{"formula": "2H-germanium", "case": "+3.6% biaxial strain in the (10-10) plane", "experiment": "unstrained Ge (4-layer polytype, P63/mmc): highest zone-centre phonon 299 cm⁻¹ (powder, Raman)", "xc": "PET-OMat-S (machine-learned potential)", "remark": "without LO-TO splitting", "highest zone-center phonon [cm⁻¹]": 265}
{"formula": "PbTaO3", "sg": "Pm-3m", "xc": "MACE-MPA-0 (machine-learned potential)", "remark": "without LO-TO splitting", "highest zone-center phonon [cm⁻¹]": 399}
{"formula": "A15 PtV3", "case": "+3% biaxial strain in the (110) plane, other dimensions held", "xc": "DFT-PBE", "mean distance to the nearest neighbour [Å]": 2.511, "shortest distance from Pt to its first shell of neighbours [Å]": 2.709, "longest distance from Pt to its first shell of neighbours [Å]": 2.759}
{"formula": "Ga7PAs6", "sg": "R3", "xc": "PET-MAD-S 1.6 (machine-learned potential)", "remark": "without LO-TO splitting", "highest zone-center phonon [cm⁻¹]": 336}
{"formula": "HfSi7C8", "sg": "Pm", "xc": "optB86b-vdW", "remark": "doubtful: it includes the strain energy of another functional's geometry", "formation energy [eV per atom]": -0.18}
{"formula": "AgAlGe", "sg": "F-43m", "xc": "DFT-r2SCAN", "density of states within about 0.2 eV of the Fermi level [states/eV per atom]": 0.191, "mean Fermi velocity [10⁵ m/s]": 8.009, "elastic constant C11 [GPa]": 86.58, "elastic constant C12 [GPa]": 71.19, "elastic constant C44 [GPa]": -3.93}
{"formula": "Al2GaInP4", "sg": "Cm", "xc": "DFT-PBEsol", "calculated smallest direct gap [eV]": 1.648}
{"formula": "SnZrSe4", "case": "2D sheet, +1% biaxial strain in its plane", "xc": "DFT-PBEsol", "mean distance to the nearest neighbour [Å]": 2.689, "height between the outermost atoms [Å]": 3.166, "shortest distance from Se to its first shell of neighbours [Å]": 2.677, "longest distance from Se to its first shell of neighbours [Å]": 2.787}
{"formula": "Sn6S5Se", "sg": "P-3m1", "xc": "DFT-PBE", "formation energy [eV per atom]": -0.41}
{"formula": "VMnB4", "sg": "Pmmm", "case": "+1.2% biaxial strain in the (100) plane", "xc": "DFT-PBE", "volume [Å³ per atom]": 7.9}
{"formula": "O3-sodium cobalt oxide", "xc": "LAK", "volume [Å³ per atom]": 9.5}
{"formula": "Zr3Ge3N8", "sg": "R3", "xc": "DFT-PBE", "lowest optical phonon at the zone centre (negative if imaginary) [cm⁻¹]": 55.14}
{"formula": "wurtzite magnesium monosulfide", "sg": "P6_3mc", "xc": "TPSS", "hole mass (harmonic mean over directions) [m_e]": 0.715}
{"formula": "NbVRb2O6", "sg": "Fm-3m", "case": "on the lattice of Rb2TaNbO6", "xc": "GW (G0W0@PBE)", "calculated smallest direct gap [eV]": 0.957}
{"formula": "AlGaSc3N5", "sg": "Cm", "xc": "PET-OMAD-S (machine-learned potential)", "bulk modulus [GPa]": 213}
{"formula": "Al3InO6", "sg": "R32", "xc": "PBE+D3", "calculated smallest direct gap [eV]": 3.816}